Simulation summary

compound, space group, method, result, experimental value
LuYO3, P63/mmc, DFT-HSE06, calculated E_gap 4.8 eV, -
BaYCuTe3, Cmcm, DFT-r2SCAN, average volume per atom 32 Å³/atom, volume = 30.44 Å³/atom (diffraction)